Q: What does PBE0 give for antifluorite K$_2$Se (at the r2SCAN+rVV10 geometry)?
A: The theoretical least direct gap is 3.87 eV.

Measurements on Cu2NiSn (Fm-3m) find a = 5.92 Å (Cu2AlMn type (L21)).
Q: What does optB86b-vdW give for Cu2NiSn (Fm-3m)?
A: The lattice constant a is 6.028 Å.

In the lab, MnSO4 (Cmcm) shows an ordered moment of 4.8 μB (for Mn, 4.2 K, neutron powder diffraction).
Q: What does r2SCAN+rVV10 give for alpha-MnSO$_4$?
A: The spin moment of Mn is 4.19 μB.

As measured, LiF (Fm-3m) has a formation enthalpy of -147.1 kcal/mol (NaCl type, 298 K).
Q: What does SCAN give for griceite (LiF)?
A: The formation energy is -3.21 eV per atom.